Computed values

PBEsol run on Sr2InTaO6 in I4/m, on the lattice of Sr2GaTaO6 (remark: without LO-TO splitting) finished: highest phonon wavenumber at q = 0 (without LO–TO splitting) = 922 cm⁻¹
PBEsol run on Ga3AlN2P2 in Cmm2, +2.4% biaxial strain in the (001) plane (remark: without LO-TO splitting) finished: highest phonon wavenumber at q = 0 (without LO–TO splitting) = 523 cm⁻¹
EAM (force field) run on Fe3Pd in C2/m (remark: without LO-TO splitting) finished: highest phonon wavenumber at q = 0 (without LO–TO splitting) = 255 cm⁻¹
PBE run on ordered Hg0.5Cd0.5Se in P3m1, on the lattice of HgZnSe2 (remark: without LO-TO splitting) finished: highest phonon wavenumber at q = 0 (without LO–TO splitting) = 205 cm⁻¹
PBE run on ZnTiO3 in Pna21, +1.5% biaxial strain in the (001) plane (remark: without LO-TO splitting) finished: highest phonon wavenumber at q = 0 (without LO–TO splitting) = 752 cm⁻¹
MACE-MPA-0 (machine-learned potential) run on MgSnN2 in R3m (remark: without LO-TO splitting) finished: highest phonon wavenumber at q = 0 (without LO–TO splitting) = 633 cm⁻¹
PBE run on NiAs-type MnSe in P63/mmc (remark: without LO-TO splitting) finished: highest phonon wavenumber at q = 0 (without LO–TO splitting) = 191 cm⁻¹
PET-MAD-S 1.6 (machine-learned potential) run on NbTi3Si4 in Pm (remark: without LO-TO splitting) finished: highest phonon wavenumber at q = 0 (without LO–TO splitting) = 456 cm⁻¹
PET-OMat-S (machine-learned potential) run on TiRu3CN3 in P3m1 (remark: without LO-TO splitting) finished: highest phonon wavenumber at q = 0 (without LO–TO splitting) = 644 cm⁻¹
PET-OMat-S (machine-learned potential) run on ordered MgS0.4Se0.6 in I-4m2 (remark: without LO-TO splitting) finished: highest phonon wavenumber at q = 0 (without LO–TO splitting) = 371 cm⁻¹
PBEsol run on zincblende GaN in F-43m, +1.5% uniaxial strain along [111], other dimensions held (remark: without LO-TO splitting) finished: highest phonon wavenumber at q = 0 (without LO–TO splitting) = 526 cm⁻¹; vs experimental value: unstrained GaN (F-43m): highest zone-centre phonon = 552 cm⁻¹
MACE-MPA-0 (machine-learned potential) run on YScAlN3 in Amm2 (remark: without LO-TO splitting) finished: highest phonon wavenumber at q = 0 (without LO–TO splitting) = 657 cm⁻¹
PBE run on zinc-blende ZnSe in F-43m (remark: without LO-TO splitting) finished: highest phonon wavenumber at q = 0 (without LO–TO splitting) = 194 cm⁻¹; vs experimental value: highest zone-centre phonon = 205 cm⁻¹ (zinc blende, powder, 300 K, Raman scattering)
SevenNet-0+D3(BJ) (machine-learned potential) run on Sc2InN3 in Immm (remark: without LO-TO splitting) finished: highest phonon wavenumber at q = 0 (without LO–TO splitting) = 564 cm⁻¹
PBEsol run on ordered AlSb0.25P0.75 in P-43m, +2% uniaxial strain along [001], other dimensions held (remark: without LO-TO splitting) finished: highest phonon wavenumber at q = 0 (without LO–TO splitting) = 395 cm⁻¹
LDA run on InGaNSb in Pmm2 (remark: without LO-TO splitting) finished: highest phonon wavenumber at q = 0 (without LO–TO splitting) = 552 cm⁻¹